crystal; space group; system; experiment; method; remark; result
AlNbTi; P6₃/mmc; -; -; TM; -; enthalpy of formation -0.4 eV per atom
Al₉Mo₂Ti; Fmmm; -; -; GGA-PBEsol; -; atomic volume 15 A^3/atom
OsFeSrO₆; P312; -; -; rMGGAC; doubtful; calculated bandgap 0.0 eV
LaCaNaBr₆; P3; -2.25% biaxial strain in the (11-20) plane, other dimensions held; -; SCAN0; -; calculated bandgap 6.0 eV
Pt₂PbSrBa₂O₆; Cm; -; -; GGA-PBEsol; doubtful; conduction-band effective mass 0.40 m_e
Y₂CBr₂; R3̄m; -; -; HSE06+D3; -; calculated bandgap 1.6 eV
CaAlNO; Pmc21; -; -; r2SCAN+D3(BJ)-ATM; -; conduction-band effective mass 0.39 m_e
AuLiZr₂; P4/mmm; -; -; HSE06 hybrid DFT; -; "near-Fermi-level density of states (DOS, window half-width ≈ 0.2 eV) 0.850 states/eV per atom; Fermi-surface average of v_F 4.521 10⁵ m/s"
Lu₈Si₅C; I4̄; on the lattice of Sc8Si5C; -; MS-PBEl; -; near-Fermi-level density of states (DOS, window half-width ≈ 0.4 eV) 0.331 states/eV per atom
AgLi; Fd3̄m; -; AgLi (Pm-3m): volume 15.90 Å³/atom (diffraction); PET-OMAD-S (machine-learned potential); -; atomic volume 16 A^3/atom
AlRh₂Mo; P4/mmm; -; -; PET-MAD-S 1.6 (machine-learned potential); -; "Hill shear modulus 112.3 GPa; E_VRH 285.1 GPa; elastic constant C11 378.9 GPa; elastic constant C12 94.71 GPa; elastic constant C13 153.8 GPa; elastic constant C33 294.7 GPa"
ordered MgSnP₁.₅As₀.₅; C2; +2.25% biaxial strain in the (001) plane, other dimensions held; -; HSE06 hybrid DFT; -; calculated bandgap 1.6 eV
Cu₄PdZn₃; Im3̄m; -; -; PET-OMat-S (machine-learned potential); doubtful: the cell and its end members may not have kept one structure; mixing enthalpy with respect to Pm3̄m PdCu and Pm3̄m ZnCu -39.90 meV per atom
Cu₂Nb₃; I4/mmm; -; -; GGA-PBEsol; without LO-TO splitting; highest phonon wavenumber at q = 0 (without LO–TO splitting) 254 cm^-1
rock salt strontium selenide; -; -3.6% biaxial strain in the (001) plane, other dimensions held; unstrained SrSe (NaCl type, Fm-3m): smallest direct gap 4.47 eV (single crystal, 2 K, direct gap at X point); AM05; -; calculated E_g (direct) 2.476 eV
AlPt₆Ta; P4/mmm; -; -; GGA-PBEsol; -; lowest ω_opt(Γ) (< 0 if imaginary) 87.83 cm^-1